Relaxed structures from a DFT study of interstitial K in YOF (R-3m)

They can include metastable forms and reference structures, such as a clean host or a free molecule. Learned potentials proposed many of the starting structures, and made any amorphous part.

A periodic cell (F44KO44Y44, charge -2, atomic moments summing to 0.7 μB), relaxed in r2SCAN with forces of up to 0.10 eV/Å left:
133
Lattice="-1.8981 -1.0959 12.5995 -11.3886 2.1917 -6.2998 3.7962 -10.9587 -6.2998" pbc="T T T"
O -7.58 -8.755 -10.345
O -7.575 -4.359 -8.692
O -5.658 -7.665 -8.637
Y -5.62 -5.504 -8.165
Y -7.575 -8.761 -8.067
Y -3.774 -8.757 -8.034
F -1.892 -9.85 -7.005
F -7.58 -6.641 -7.046
F -3.787 -6.543 -7.042
F -9.517 -3.187 -7.02
K -7.624 -4.433 -6.294
F -7.585 -8.771 -5.699
F -3.771 -8.734 -5.665
F -0.025 -8.747 -5.667
F -5.606 -5.452 -5.618
F -1.901 -5.442 -5.643
F -7.573 -2.132 -5.59
F -9.467 1.091 -5.623
Y -1.881 -9.818 -4.55
Y 1.85 -9.834 -4.588
Y -0.022 -6.598 -4.557
Y -3.773 -6.526 -4.568
Y -7.583 0.017 -4.584
Y -5.762 -9.807 -4.512
Y -5.618 -3.225 -4.453
Y -7.59 -6.819 -4.388
Y -9.571 -3.222 -4.443
O 1.942 -7.625 -4.109
O -5.562 -7.623 -4.041
O -1.937 -7.633 -4.038
O -3.768 -4.335 -3.98
O -9.494 -1.056 -3.988
O -5.674 -1.06 -3.99
O -7.6 -4.313 -3.92
O -1.93 -9.873 -2.289
O 1.947 -9.925 -2.321
O -3.777 -6.551 -2.279
O -0.031 -6.472 -2.29
O -1.893 -3.268 -2.286
O -5.648 -3.242 -2.25
O -11.393 0.016 -2.301
O -7.586 0.023 -2.303
O -3.797 0.029 -2.297
O -5.598 -9.912 -2.248
O -7.581 -6.457 -2.18
O -9.537 -3.231 -2.24
Y 1.725 -7.759 -1.895
Y 0.002 -10.905 -1.775
Y -9.416 -7.72 -1.773
Y -5.749 -7.719 -1.779
Y -1.88 -7.673 -1.771
Y -3.764 -4.398 -1.713
Y -7.59 -4.331 -1.713
Y 0.013 -4.322 -1.747
Y -1.923 -1.091 -1.733
Y -9.496 -1.038 -1.708
Y -5.681 -1.046 -1.72
F -3.762 -8.756 -0.673
F -0.027 -8.767 -0.674
F -9.508 -5.43 -0.688
F -5.66 -5.434 -0.671
F -1.882 -5.44 -0.66
F -3.793 -2.173 -0.664
F 0.011 -2.196 -0.662
F -7.583 -2.148 -0.698
F -9.476 1.129 -0.709
F -7.579 -8.778 -0.621
F -9.477 -1.066 0.645
F -0.027 -10.941 0.656
F -9.471 -7.66 0.662
F -5.672 -7.661 0.663
F -1.892 -7.626 0.682
F 1.765 -7.626 0.684
F -7.574 -4.351 0.682
F -3.774 -4.366 0.693
F 0.005 -4.371 0.724
F -5.696 -1.075 0.662
F -1.891 -1.085 0.683
Y -7.586 -8.782 1.697
Y -3.796 -8.75 1.705
Y -0.039 -8.726 1.743
Y -9.47 -5.462 1.682
Y -5.669 -5.455 1.68
Y -1.904 -5.45 1.741
Y -11.416 -2.186 1.688
Y -3.79 -2.181 1.727
Y -0.001 -2.161 1.713
Y -7.582 -2.129 1.696
O -7.55 -6.58 2.23
O -9.489 -3.242 2.223
O -11.393 -0.08 2.214
O -3.81 -0.038 2.243
O -5.675 -9.853 2.269
O -1.919 -9.848 2.278
O 1.765 -9.803 2.259
O -3.79 -6.561 2.276
O -0.033 -6.527 2.343
O -5.689 -3.267 2.264
O -1.891 -3.264 2.291
O -7.582 0.025 2.263
O -3.792 -8.744 3.993
O -0.019 -8.74 4.023
O -5.677 -5.466 3.956
O -1.92 -5.446 4.023
O -7.582 -2.177 3.958
O -3.8 -2.173 3.996
O -11.388 -2.147 3.959
Y -9.507 -3.174 4.433
Y -5.691 -3.269 4.535
Y -11.387 0.124 4.477
Y -1.883 -9.841 4.555
Y -3.789 -6.557 4.554
Y -0.025 -6.576 4.603
Y -1.91 -3.247 4.571
Y -7.569 -0.002 4.554
F -0.021 -10.941 5.623
F -1.922 -7.649 5.613
F -3.837 -4.359 5.599
F -7.551 -4.34 5.565
F -0.026 -4.343 5.608
F -9.482 -1.114 5.599
F -5.691 -1.115 5.603
F -1.899 -1.08 5.605
F -0.025 -6.553 6.967
F -5.707 -3.271 6.993
F -1.935 -3.278 6.954
F -7.587 -0.005 6.974
Y -3.776 -4.343 8.033
Y -5.659 -1.07 8.019
Y -1.825 -1.03 8.085
O -1.912 -5.46 8.573
O -3.802 -2.174 8.584
O -1.992 -1.147 10.359

A periodic cell (F22KO22Y22, charge +1), relaxed in HSE06:
67
Lattice="7.5924 -6.5752 0 -7.5924 -2.1917 6.2998 -1.8981 -7.6711 -6.2998" pbc="T T T"
F -0.008 -8.72 -5.564
Y 3.785 -13.143 -4.536
Y -1.99 -9.807 -4.43
Y 1.978 -9.819 -4.424
O 3.804 -10.956 -3.971
O -1.921 -7.662 -3.968
O 1.91 -7.664 -3.978
O -0.003 -10.963 -3.912
O 5.683 -9.869 -2.331
O -5.699 -9.85 -2.316
O -3.8 -6.573 -2.273
O -0.015 -6.587 -2.326
O -0.004 -13.176 -2.236
O -1.923 -9.852 -2.242
O 1.919 -9.852 -2.241
Y -0.082 -4.431 -1.879
Y 5.701 -7.683 -1.767
Y -3.823 -10.972 -1.723
Y -0.005 -10.958 -1.698
Y 3.807 -10.965 -1.711
Y -5.675 -7.678 -1.706
Y -1.906 -7.657 -1.714
Y 1.904 -7.649 -1.723
F -1.924 -12.063 -0.684
F 1.901 -12.055 -0.686
F -5.651 -12.032 -0.726
F -7.609 -8.796 -0.703
F -3.814 -8.779 -0.672
F 0.013 -8.753 -0.69
F 3.824 -8.743 -0.684
F -1.889 -5.473 -0.714
F 1.9 -5.532 -0.734
F -0.053 -2.158 -0.727
K 1.895 -3.29 -0.002
F -1.931 -14.274 0.681
F -3.813 -10.972 0.709
F -0.006 -10.962 0.682
F -5.711 -7.688 0.686
F -1.884 -7.662 0.67
F 5.695 -7.657 0.723
F 1.91 -7.65 0.702
F -3.774 -4.379 0.681
F -0.053 -4.408 0.718
F 3.849 -4.416 0.721
Y -1.912 -12.053 1.708
Y -7.602 -8.794 1.72
Y -3.792 -8.784 1.711
Y -0.022 -8.764 1.703
Y 3.808 -8.755 1.716
Y -5.694 -5.484 1.696
Y -1.876 -5.47 1.721
Y 1.901 -5.577 1.876
O 1.899 -9.842 2.235
O -7.619 -6.591 2.236
O -3.775 -6.59 2.239
O -1.899 -9.869 2.269
O 0.001 -6.59 2.313
O 3.8 -6.584 2.335
O -1.915 -3.282 2.326
O -5.699 -5.484 3.908
O -3.777 -8.779 3.966
O -0.007 -8.76 3.959
O -1.885 -5.49 3.974
Y -3.709 -6.635 4.428
Y -5.702 -3.192 4.421
Y -0.017 -6.591 4.582
F -1.901 -7.692 5.575

A periodic cell (F22KO22Y22, charge -1), relaxed in HSE06 with forces of up to 0.13 eV/Å left:
67
Lattice="7.5924 -6.5752 0 -7.5924 -2.1917 6.2998 -1.8981 -7.6711 -6.2998" pbc="T T T"
F -0.004 -8.706 -5.583
Y 3.821 -13.122 -4.556
Y -2.006 -9.818 -4.439
Y 1.969 -9.828 -4.435
O 2.019 -14.198 -4.023
O 3.808 -10.937 -3.977
O -1.905 -7.665 -3.972
O 1.909 -7.666 -3.987
O -0.006 -10.903 -3.919
O -5.584 -9.903 -2.251
O 5.679 -9.888 -2.325
O -3.792 -6.565 -2.276
O -0.015 -6.584 -2.315
O -0.003 -13.04 -2.198
O -1.929 -9.838 -2.244
O 1.934 -9.842 -2.249
Y -0.075 -4.423 -1.867
Y -5.766 -7.725 -1.782
Y -3.789 -11.004 -1.72
Y 3.796 -10.982 -1.708
Y -0.005 -10.92 -1.704
Y -1.933 -7.66 -1.705
Y 5.665 -7.703 -1.747
Y 1.902 -7.647 -1.737
F -5.626 -12.056 -0.7
F -1.931 -12.054 -0.666
F 1.916 -12.047 -0.68
F -3.801 -8.764 -0.659
F 3.809 -8.755 -0.68
F 0.011 -8.739 -0.691
F -1.888 -5.482 -0.719
F 1.898 -5.546 -0.715
F -0.069 -2.187 -0.719
F -7.609 -8.764 -0.618
K 1.896 -3.29 -0.001
F 1.91 -7.681 0.615
F -1.915 -14.262 0.676
F -3.813 -10.963 0.715
F -0.022 -10.969 0.677
F -5.71 -7.703 0.687
F -1.896 -7.678 0.658
F 5.707 -7.665 0.705
F -3.767 -4.387 0.663
F -0.078 -4.382 0.692
F 3.866 -4.386 0.712
Y -1.903 -12.035 1.705
Y -7.6 -8.796 1.734
Y -3.766 -8.783 1.703
Y -5.694 -5.522 1.701
Y -1.91 -5.439 1.717
Y 0.068 -8.717 1.778
Y 3.714 -8.704 1.798
Y 1.901 -5.728 1.919
O 1.898 -9.978 2.196
O -7.634 -6.601 2.246
O -3.77 -6.605 2.241
O -0.113 -6.537 2.247
O -1.907 -9.878 2.272
O -1.919 -3.273 2.323
O -5.693 -5.543 3.917
O -3.794 -8.777 3.969
O -0.126 -8.818 4.018
O -1.882 -5.499 3.975
Y -3.692 -6.625 4.437
Y -5.701 -3.043 4.378
Y 0.078 -6.642 4.499
F -1.914 -7.684 5.593

A periodic cell (F22KO22Y22, charge -2, net moment 1 μB), relaxed in HSE06:
67
Lattice="7.5924 -6.5752 0 -7.5924 -2.1917 6.2998 -1.8981 -7.6711 -6.2998" pbc="T T T"
F 0.048 -8.698 -5.602
Y 3.86 -13.099 -4.525
Y -2.014 -9.853 -4.445
Y 1.936 -9.8 -4.45
O 2.043 -14.224 -4.009
O 3.748 -10.915 -4.009
O -1.912 -7.736 -4.01
O 1.922 -7.653 -3.986
O -0.022 -10.906 -3.925
O 1.93 -9.849 -2.257
O 5.67 -9.803 -2.291
O 0.05 -6.651 -2.294
O -3.856 -6.607 -2.251
O 0.01 -13.033 -2.204
O -5.606 -9.933 -2.222
O -1.93 -9.841 -2.243
Y -0.155 -4.485 -1.903
Y 3.838 -11.009 -1.753
Y -5.775 -7.741 -1.761
Y -1.928 -7.613 -1.75
Y -3.782 -11.002 -1.696
Y 0.001 -10.908 -1.699
Y 1.929 -7.665 -1.733
Y 5.663 -7.675 -1.731
F -5.582 -12.117 -0.662
F -1.928 -12.057 -0.664
F 1.917 -12.03 -0.673
F -3.793 -8.782 -0.661
F 3.798 -8.751 -0.673
F 0.02 -8.75 -0.679
F 1.873 -5.565 -0.694
F -1.905 -5.5 -0.669
F -0.036 -2.106 -0.73
F -7.63 -8.76 -0.615
K 1.87 -3.302 -0.023
F -1.911 -14.254 0.641
F 1.92 -7.688 0.629
F -3.804 -10.957 0.718
F -0.031 -10.959 0.673
F -5.696 -7.708 0.672
F -1.89 -7.682 0.65
F 5.694 -7.686 0.698
F -3.759 -4.374 0.665
F 3.823 -4.446 0.73
F -0.14 -4.327 0.656
Y -1.9 -12.086 1.742
Y -3.763 -8.79 1.698
Y -5.672 -5.512 1.698
Y -1.909 -5.435 1.719
Y -7.65 -8.765 1.766
Y 0.05 -8.717 1.757
Y 3.713 -8.711 1.808
Y 1.943 -5.727 1.909
O 1.882 -9.964 2.201
O -7.555 -6.559 2.205
O -3.75 -6.607 2.238
O -0.091 -6.513 2.22
O -1.908 -9.874 2.273
O -1.936 -3.276 2.35
O -5.663 -5.538 3.91
O -3.787 -8.758 3.975
O -0.139 -8.778 3.995
O -1.871 -5.502 3.969
Y -3.698 -6.611 4.443
Y -5.733 -3.049 4.385
Y 0.088 -6.622 4.484
F -1.912 -7.665 5.611

A periodic cell (F22KO22Y22, charge -3), relaxed in HSE06 with forces of up to 0.20 eV/Å left:
67
Lattice="7.5924 -6.5752 0 -7.5924 -2.1917 6.2998 -1.8981 -7.6711 -6.2998" pbc="T T T"
F -0.027 -8.81 -5.623
Y 1.877 -9.93 -4.601
Y 3.811 -13.276 -4.505
Y -1.997 -9.79 -4.497
O 1.879 -7.805 -4.092
O -1.804 -7.619 -4.067
O -0.042 -10.981 -4.034
O 3.807 -10.985 -4.05
O 1.91 -9.912 -2.362
O -0.038 -13.189 -2.303
O -1.815 -9.936 -2.254
O 5.723 -9.876 -2.346
O -0.163 -6.616 -2.278
O -3.798 -6.47 -2.256
O -5.797 -9.924 -2.179
O 3.874 -6.643 -2.216
Y 3.899 -10.962 -1.85
Y 1.829 -7.432 -1.904
Y -0.033 -11.049 -1.84
Y -3.802 -10.878 -1.768
Y -2.02 -7.758 -1.802
Y -5.597 -7.724 -1.795
Y 0.066 -4.466 -1.8
Y 5.691 -7.721 -1.724
F -5.678 -12.079 -0.664
F -1.904 -12.068 -0.703
F 1.839 -12.125 -0.682
F 3.912 -8.811 -0.661
F -7.621 -8.749 -0.657
F -0.037 -8.726 -0.717
F -1.909 -5.465 -0.69
F -0.058 -2.218 -0.656
F -3.797 -8.771 -0.589
F 1.874 -5.479 -0.63
K 1.93 -9.847 0.046
F -5.673 -7.684 0.615
F 5.696 -7.659 0.632
F -1.917 -14.23 0.666
F -3.783 -10.969 0.668
F -0.117 -10.917 0.67
F -1.895 -7.688 0.688
F 1.86 -7.593 0.698
F -3.771 -4.475 0.734
F -0.006 -4.43 0.661
F 3.757 -4.406 0.678
Y -1.936 -12.034 1.693
Y -1.881 -5.504 1.733
Y 1.837 -5.485 1.744
Y -7.517 -8.703 1.761
Y -3.908 -8.726 1.825
Y -0.109 -8.741 1.859
Y -5.678 -5.727 1.924
Y -3.588 -2.072 1.938
O -7.7 -6.514 2.23
O -1.944 -9.854 2.325
O -3.679 -6.574 2.308
O -0.028 -6.6 2.337
O 3.69 -6.489 2.268
O -1.871 -3.41 2.27
O 1.819 -9.845 2.399
O -1.907 -5.483 4.033
O -0.071 -8.741 4.068
O -5.698 -5.404 4.113
Y -3.849 -6.626 4.552
Y -0.049 -6.552 4.614
Y -5.751 -3.281 4.614
F -1.922 -7.667 5.66

A periodic cell (F22KO22Y22, net moment 1 μB), relaxed in HSE06 with forces of up to 0.15 eV/Å left:
67
Lattice="7.5924 -6.5752 0 -7.5924 -2.1917 6.2998 -1.8981 -7.6711 -6.2998" pbc="T T T"
F -0.007 -8.716 -5.567
Y 3.805 -13.133 -4.547
Y -1.999 -9.814 -4.434
Y 1.973 -9.826 -4.429
O 1.972 -14.225 -3.993
O 3.808 -10.947 -3.975
O -1.912 -7.663 -3.97
O 1.909 -7.666 -3.983
O -0.004 -10.939 -3.916
O -5.631 -9.88 -2.285
O 5.679 -9.879 -2.328
O -3.794 -6.568 -2.272
O -0.015 -6.585 -2.32
O -0.004 -13.103 -2.21
O -1.923 -9.845 -2.246
O 1.927 -9.845 -2.247
Y -0.08 -4.424 -1.873
Y 5.681 -7.693 -1.755
Y -3.803 -10.987 -1.722
Y 3.8 -10.974 -1.708
Y -0.004 -10.942 -1.702
Y -5.711 -7.699 -1.744
Y -1.92 -7.66 -1.709
Y 1.902 -7.648 -1.73
F -1.929 -12.06 -0.677
F 1.91 -12.051 -0.683
F -5.641 -12.041 -0.714
F -7.608 -8.782 -0.658
F -3.807 -8.772 -0.667
F 3.814 -8.75 -0.681
F 0.011 -8.746 -0.689
F -1.886 -5.474 -0.716
F 1.902 -5.535 -0.733
F -0.061 -2.173 -0.722
K 1.896 -3.29 -0.001
F -1.92 -14.267 0.677
F -3.814 -10.968 0.712
F -0.016 -10.966 0.68
F -5.71 -7.696 0.685
F -1.891 -7.67 0.664
F 1.909 -7.662 0.655
F 5.7 -7.663 0.711
F -3.77 -4.382 0.674
F -0.059 -4.4 0.709
F 3.854 -4.404 0.718
Y -1.906 -12.043 1.706
Y -7.6 -8.794 1.727
Y -3.778 -8.783 1.706
Y 0.013 -8.743 1.74
Y -5.695 -5.5 1.699
Y -1.895 -5.456 1.719
Y 3.768 -8.73 1.756
Y 1.902 -5.66 1.903
O 1.897 -9.915 2.208
O -7.626 -6.597 2.244
O -3.775 -6.597 2.242
O -1.905 -9.875 2.269
O -0.067 -6.562 2.281
O -1.916 -3.279 2.32
O -5.694 -5.505 3.914
O -3.787 -8.779 3.967
O -0.079 -8.793 3.989
O -1.884 -5.493 3.977
Y -3.7 -6.629 4.431
Y -5.703 -3.111 4.394
Y 0.023 -6.616 4.54
F -1.908 -7.684 5.586

A periodic cell (F22KO22Y22, charge +1), relaxed in DD-RSH-CAM with forces of up to 0.12 eV/Å left:
67
Lattice="7.5924 -6.5752 0 -7.5924 -2.1917 6.2998 -1.8981 -7.6711 -6.2998" pbc="T T T"
F -0.008 -8.726 -5.558
Y 3.785 -13.141 -4.536
Y -1.995 -9.805 -4.426
Y 1.983 -9.816 -4.42
O 3.802 -10.954 -3.969
O -1.924 -7.665 -3.966
O 1.911 -7.666 -3.975
O -0.002 -10.963 -3.916
O -5.702 -9.85 -2.318
O 5.685 -9.871 -2.332
O -3.801 -6.572 -2.274
O -0.016 -6.584 -2.328
O -0.004 -13.178 -2.244
O -1.925 -9.853 -2.248
O 1.919 -9.849 -2.246
Y -0.089 -4.435 -1.883
Y 5.702 -7.684 -1.767
Y -3.825 -10.973 -1.722
Y -0.005 -10.959 -1.7
Y 3.806 -10.964 -1.71
Y -5.675 -7.677 -1.704
Y -1.907 -7.658 -1.714
Y 1.904 -7.646 -1.721
F -1.924 -12.062 -0.687
F 1.9 -12.054 -0.686
F -5.654 -12.034 -0.729
F -7.609 -8.797 -0.705
F -3.815 -8.78 -0.674
F 0.012 -8.754 -0.693
F 3.825 -8.743 -0.686
F -1.888 -5.472 -0.718
F 1.902 -5.526 -0.74
F -0.049 -2.16 -0.729
K 1.895 -3.29 -0.001
F -1.931 -14.274 0.683
F -3.813 -10.973 0.713
F -0.006 -10.963 0.683
F -5.71 -7.688 0.69
F -1.883 -7.662 0.671
F 5.695 -7.657 0.728
F 1.91 -7.648 0.704
F -3.774 -4.38 0.684
F -0.048 -4.406 0.721
F 3.845 -4.414 0.724
Y -1.912 -12.054 1.707
Y -7.603 -8.796 1.718
Y -3.791 -8.784 1.711
Y -0.024 -8.764 1.701
Y 3.808 -8.755 1.714
Y -5.694 -5.484 1.697
Y -1.874 -5.468 1.718
Y 1.901 -5.586 1.879
O 1.898 -9.841 2.243
O -7.619 -6.593 2.243
O -3.773 -6.59 2.245
O -1.898 -9.871 2.271
O 0.004 -6.59 2.314
O 3.797 -6.584 2.338
O -1.914 -3.279 2.328
O -5.699 -5.483 3.912
O -3.774 -8.777 3.964
O -0.005 -8.761 3.957
O -1.887 -5.493 3.97
Y -3.703 -6.637 4.424
Y -5.702 -3.185 4.418
Y -0.016 -6.591 4.582
F -1.902 -7.691 5.57

A periodic cell (F22KO22Y22, charge -1), relaxed in DD-RSH-CAM:
67
Lattice="7.5924 -6.5752 0 -7.5924 -2.1917 6.2998 -1.8981 -7.6711 -6.2998" pbc="T T T"
F -0.004 -8.706 -5.579
Y 3.818 -13.117 -4.56
Y -2.007 -9.818 -4.441
Y 1.968 -9.827 -4.435
O 2.02 -14.201 -4.017
O 3.806 -10.934 -3.973
O -1.91 -7.666 -3.969
O 1.91 -7.667 -3.983
O -0.007 -10.891 -3.916
O -5.586 -9.902 -2.252
O 5.681 -9.891 -2.328
O 1.935 -9.839 -2.251
O -3.789 -6.561 -2.279
O -0.016 -6.583 -2.319
O -0.004 -13.04 -2.204
O -1.935 -9.838 -2.247
Y -0.075 -4.423 -1.867
Y -5.764 -7.723 -1.775
Y -3.794 -11.008 -1.713
Y 3.796 -10.981 -1.704
Y -0.006 -10.919 -1.705
Y -1.933 -7.66 -1.703
Y 5.669 -7.708 -1.743
Y 1.903 -7.642 -1.735
F -5.623 -12.062 -0.698
F -1.935 -12.048 -0.664
F 1.917 -12.042 -0.678
F -3.799 -8.765 -0.656
F 3.811 -8.752 -0.685
F 0.012 -8.74 -0.697
F -1.887 -5.482 -0.726
F 1.899 -5.547 -0.718
F -0.07 -2.193 -0.722
F -7.611 -8.764 -0.615
K 1.896 -3.29 -0.001
F 1.911 -7.681 0.613
F -1.918 -14.265 0.681
F -3.814 -10.962 0.722
F -0.022 -10.975 0.675
F -5.711 -7.703 0.694
F -1.898 -7.677 0.654
F 5.712 -7.664 0.709
F -3.764 -4.393 0.662
F -0.081 -4.376 0.69
F 3.867 -4.381 0.716
Y -1.903 -12.037 1.702
Y -7.602 -8.8 1.732
Y -3.765 -8.783 1.7
Y -5.693 -5.524 1.702
Y -1.905 -5.434 1.71
Y 0.066 -8.719 1.771
Y 3.717 -8.706 1.794
Y 1.903 -5.734 1.919
O 1.899 -9.979 2.202
O -7.635 -6.604 2.248
O -3.763 -6.605 2.243
O -0.112 -6.539 2.248
O -1.911 -9.882 2.275
O -1.915 -3.273 2.33
O -5.692 -5.555 3.913
O -3.788 -8.776 3.966
O -0.127 -8.815 4.012
O -1.885 -5.499 3.968
Y -3.692 -6.625 4.438
Y -5.703 -3.037 4.378
Y 0.075 -6.641 4.503
F -1.919 -7.685 5.589

A periodic cell (F22KO22Y22, charge -2, net moment 1 μB), relaxed in DD-RSH-CAM:
67
Lattice="7.5924 -6.5752 0 -7.5924 -2.1917 6.2998 -1.8981 -7.6711 -6.2998" pbc="T T T"
F 0.051 -8.701 -5.599
Y 3.856 -13.097 -4.525
Y -2.017 -9.852 -4.444
Y 1.937 -9.798 -4.449
O 2.046 -14.226 -4.006
O 3.745 -10.912 -4.005
O -1.916 -7.738 -4.008
O 1.925 -7.655 -3.984
O -0.022 -10.899 -3.926
O 1.93 -9.845 -2.26
O 5.671 -9.802 -2.293
O 0.051 -6.653 -2.297
O 0.01 -13.031 -2.206
O -5.605 -9.934 -2.223
O -1.934 -9.843 -2.245
O -3.857 -6.606 -2.25
Y -0.16 -4.49 -1.906
Y 3.837 -11.008 -1.751
Y -5.773 -7.742 -1.757
Y -3.786 -11.004 -1.692
Y 0.001 -10.908 -1.7
Y 1.93 -7.661 -1.731
Y 5.667 -7.677 -1.73
Y -1.93 -7.613 -1.749
F -5.58 -12.125 -0.659
F -1.932 -12.054 -0.664
F 1.917 -12.025 -0.669
F -3.792 -8.784 -0.657
F 0.022 -8.752 -0.681
F 3.798 -8.747 -0.677
F 1.874 -5.563 -0.695
F -1.905 -5.5 -0.668
F -0.032 -2.105 -0.731
F -7.631 -8.76 -0.611
K 1.869 -3.303 -0.024
F -1.914 -14.256 0.642
F -1.891 -7.682 0.648
F 1.922 -7.687 0.625
F -3.806 -10.956 0.72
F -0.032 -10.961 0.67
F -5.694 -7.706 0.675
F 5.697 -7.688 0.698
F -3.757 -4.378 0.666
F 3.818 -4.444 0.731
F -0.142 -4.319 0.654
Y -1.901 -12.086 1.74
Y -3.761 -8.79 1.696
Y -5.672 -5.512 1.7
Y -1.905 -5.432 1.715
Y -7.652 -8.769 1.764
Y 0.05 -8.716 1.753
Y 3.713 -8.711 1.807
Y 1.946 -5.737 1.913
O 1.882 -9.966 2.204
O -7.555 -6.561 2.207
O -3.746 -6.607 2.24
O -0.091 -6.512 2.221
O -1.909 -9.875 2.273
O -1.933 -3.276 2.353
O -5.66 -5.543 3.911
O -3.783 -8.758 3.974
O -0.142 -8.777 3.991
O -1.873 -5.502 3.966
Y -3.695 -6.612 4.442
Y -5.734 -3.038 4.381
Y 0.089 -6.622 4.485
F -1.916 -7.666 5.609

A periodic cell (F22KO22Y22, charge -3), relaxed in DD-RSH-CAM:
67
Lattice="7.5924 -6.5752 0 -7.5924 -2.1917 6.2998 -1.8981 -7.6711 -6.2998" pbc="T T T"
F -0.024 -8.816 -5.628
Y 1.879 -9.933 -4.6
Y 3.813 -13.275 -4.507
Y -1.995 -9.792 -4.501
O 1.877 -7.806 -4.088
O -1.802 -7.62 -4.068
O -0.039 -10.988 -4.028
O 3.813 -10.982 -4.046
O 1.911 -9.921 -2.362
O 5.719 -9.876 -2.352
O -0.047 -13.185 -2.309
O -1.813 -9.942 -2.259
O -0.164 -6.612 -2.282
O -3.79 -6.469 -2.26
O -5.795 -9.92 -2.182
O 3.872 -6.644 -2.217
Y 3.899 -10.96 -1.85
Y 1.826 -7.427 -1.906
Y -0.028 -11.05 -1.837
Y -3.802 -10.877 -1.764
Y -2.014 -7.762 -1.8
Y -5.594 -7.717 -1.79
Y 0.063 -4.462 -1.796
Y 5.687 -7.724 -1.72
F -5.68 -12.078 -0.66
F -1.9 -12.071 -0.707
F 1.836 -12.121 -0.685
F -7.624 -8.751 -0.658
F 3.92 -8.822 -0.66
F -0.032 -8.729 -0.717
F -1.912 -5.458 -0.691
F -0.059 -2.212 -0.661
F -3.793 -8.769 -0.586
F 1.871 -5.48 -0.629
K 1.932 -9.846 0.048
F -5.671 -7.684 0.614
F 5.697 -7.658 0.631
F -1.917 -14.224 0.661
F -3.78 -10.972 0.669
F -0.121 -10.91 0.666
F -1.892 -7.683 0.695
F 1.855 -7.592 0.699
F -3.775 -4.483 0.734
F -0.007 -4.437 0.664
F 3.751 -4.402 0.679
Y -1.933 -12.028 1.687
Y -1.886 -5.501 1.73
Y 1.836 -5.49 1.739
Y -7.518 -8.702 1.756
Y -3.907 -8.729 1.825
Y -0.112 -8.74 1.859
Y -5.676 -5.733 1.926
Y -3.581 -2.068 1.939
O -7.7 -6.513 2.231
O -1.941 -9.852 2.33
O -3.679 -6.577 2.314
O -0.035 -6.599 2.339
O 3.691 -6.488 2.273
O -1.872 -3.408 2.275
O 1.807 -9.842 2.402
O -1.905 -5.483 4.031
O -0.077 -8.742 4.066
O -5.696 -5.403 4.109
Y -3.847 -6.626 4.56
Y -0.052 -6.555 4.616
Y -5.752 -3.278 4.611
F -1.923 -7.668 5.661

A periodic cell (F22KO22Y22, net moment 1 μB), relaxed in DD-RSH-CAM:
67
Lattice="7.5924 -6.5752 0 -7.5924 -2.1917 6.2998 -1.8981 -7.6711 -6.2998" pbc="T T T"
F -0.008 -8.718 -5.563
Y 3.803 -13.127 -4.55
Y -1.997 -9.814 -4.435
Y 1.972 -9.824 -4.429
O 1.975 -14.223 -3.988
O 3.804 -10.944 -3.971
O -1.918 -7.666 -3.967
O 1.91 -7.667 -3.979
O -0.003 -10.937 -3.914
O -5.629 -9.88 -2.286
O 5.682 -9.881 -2.331
O -3.796 -6.567 -2.272
O -0.017 -6.583 -2.323
O -0.003 -13.1 -2.214
O -1.93 -9.845 -2.248
O 1.928 -9.843 -2.249
Y -0.079 -4.426 -1.874
Y 5.683 -7.698 -1.753
Y -3.807 -10.993 -1.716
Y 3.801 -10.972 -1.707
Y -0.005 -10.94 -1.703
Y -5.713 -7.7 -1.739
Y -1.919 -7.659 -1.709
Y 1.904 -7.643 -1.728
F -1.931 -12.058 -0.677
F -5.641 -12.045 -0.714
F 1.911 -12.048 -0.682
F -7.609 -8.785 -0.656
F -3.807 -8.772 -0.666
F 0.012 -8.746 -0.692
F 3.816 -8.748 -0.682
F -1.886 -5.475 -0.722
F 1.902 -5.533 -0.738
F -0.06 -2.176 -0.725
K 1.896 -3.29 -0.001
F -1.922 -14.269 0.679
F -3.814 -10.968 0.718
F -0.017 -10.969 0.679
F -5.71 -7.696 0.689
F -1.891 -7.67 0.663
F 1.91 -7.659 0.654
F 5.702 -7.662 0.717
F -3.768 -4.384 0.674
F -0.06 -4.396 0.709
F 3.853 -4.401 0.721
Y -1.908 -12.046 1.704
Y -7.602 -8.799 1.726
Y -3.78 -8.784 1.706
Y 0.015 -8.742 1.736
Y -5.694 -5.503 1.7
Y -1.891 -5.45 1.713
Y 3.766 -8.73 1.755
Y 1.901 -5.666 1.906
O 1.897 -9.918 2.211
O -7.627 -6.599 2.246
O -3.769 -6.598 2.244
O -1.903 -9.876 2.269
O -0.069 -6.562 2.283
O -1.915 -3.275 2.326
O -5.695 -5.507 3.911
O -3.78 -8.777 3.964
O -0.081 -8.794 3.985
O -1.885 -5.497 3.971
Y -3.702 -6.628 4.432
Y -5.702 -3.106 4.391
Y 0.026 -6.617 4.542
F -1.91 -7.685 5.58
